Simulation summary

* Hf2TiSe6 (P-3m1), +2.4% biaxial strain in the (11-20) plane, other dimensions held: PBE+D3(BJ) E_strain 6.511 meV atom⁻¹, mean in-plane stress σ_∥ (positive = tensile) 1.901 GPa
* Si2CO6 (C222, No. 21): PBE0@PBE calculated lowest direct band-gap energy E_dir 8.807 eV
* Sc5InN6 (P4/mmm, No. 123): DFT (PBEsol) lowest zone-center optical phonon frequency (negative if imaginary) 104.7 cm⁻¹
* NiMoP (P-62m, No. 189): DFT (PBEsol) volume per atom 12.8 Å³ per atom [measured: volume = 12.24 Å³/atom (diffraction)]
* WPtTe4 (P-6m2, No. 187), under 4 GPa pressure: DFT (PBE) electronic DOS in a window of about ±0.2 eV centered on the Fermi energy 0.369 states/eV per atom
* TaRuCu2 (P4/mmm, No. 123): DFT (PBE) (remark: without LO-TO splitting) top zone-centre optical mode 227 cm⁻¹
* Co2PI (P-6m2), at 15 GPa: revTPSS electronic DOS in a window of about ±0.2 eV centered on the Fermi energy 0.655 states/eV per atom, average Fermi velocity 3.429 10⁵ m/s
* Ag9InGaBi (P3m1, No. 156): PET-OMAD-S (machine-learned potential) (remark: without LO-TO splitting) top zone-centre optical mode 154 cm⁻¹
* YScInN3 (Imm2, No. 44): SevenNet-0 (machine-learned potential) (remark: without LO-TO splitting) top zone-centre optical mode 515 cm⁻¹
* rutile-type ZrO2 (P42/mnm): DFT (PBE) calculated density 5.200 g/cc, average nearest-neighbor distance ⟨d_NN⟩ 2.118 Å, lattice constant a 4.907 Å, c-axis length 3.268 Å, min. NN distance for Zr 2.118 Å [measured: ZrO2 (monoclinic, P21/c): density = 5.7 g/cm³]
* wurtzite beryllium telluride: MACE-MPA-0+D3(BJ) (machine-learned potential) formation energy from the elements -0.29 eV/atom
* CdZnBi4 (F222, No. 22): hybrid DFT (HSE06) calculated electronic band gap 0.00 eV
* BiSbO4 (bismuth antimonate) (Cmmm, No. 65): DFT (PBE) (remark: doubtful) lowest zone-center optical phonon frequency (negative if imaginary) 73.66 cm⁻¹
* Ga2TeSe (Cm, No. 8), +3% shear deformation between [100] and [010]: PBE+D3(BJ) electronic DOS in a window of about ±0.2 eV centered on the Fermi energy 0.017 states/eV per atom, E_strain 1.901 meV atom⁻¹, tangential stress 0.762 GPa
* Ni3B (Pnma), +2.4% uniaxial strain along [010], other dimensions held: DFT-LDA electronic DOS in a window of about ±0.4 eV centered on the Fermi energy 0.905 states/eV per atom
* AgAlSSe (R3m, No. 160), -3% isotropic strain within the (0001) plane: r2SCAN+D3(BJ) lowest zone-center optical phonon frequency (negative if imaginary) 36.74 cm⁻¹
* SnSi4C5 (I-4m2, No. 119), +1.5% isotropic strain within the (001) plane: PBE0 calculated lowest direct band-gap energy E_dir 2.794 eV
* GaAl2Sb3 (P3m1), +1.2% uniaxial strain along [0001]: HSE06@PBE calculated lowest direct band-gap energy E_dir 0.947 eV
* Ta6WGe7 (C2/m, No. 12): DFT (r2SCAN) ⟨d_NN⟩ (Ge site, 6-fold coordination) 2.754 Å
* Sb2S3 (antimony(III) sulfide), 2D slab: DFT (r2SCAN) (remark: doubtful: the k-points may have missed a band edge, or a crossing of bands) orientationally averaged effective hole mass (harmonic average) 1.662 m0
* InGaAl2S6 (P-3m1): DFT (PBEsol) conduction-band effective mass 0.43 m0
* Ti3MoSi3Ge (Pm, No. 6), -1% isotropic strain within the (001) plane: PET-MAD-S 1.6 (machine-learned potential) volume per atom 15.0 Å³ per atom
* monoclinic GaAlO3, -0.75% isotropic strain within the (001) plane: DFT (PBEsol) calculated electronic band gap 3.40 eV [measured: GaAlO3 (alloy, R-3c): band gap = 6.45 eV (film, XPS energy-loss onset)]
* WTiO4 (Cmmm, No. 65): MACE-MPA-0 (machine-learned potential) (remark: doubtful: it relaxed to a cell whose proportions differ from the given one's by over 8%) lowest zone-center optical phonon frequency (negative if imaginary) -140.1 cm⁻¹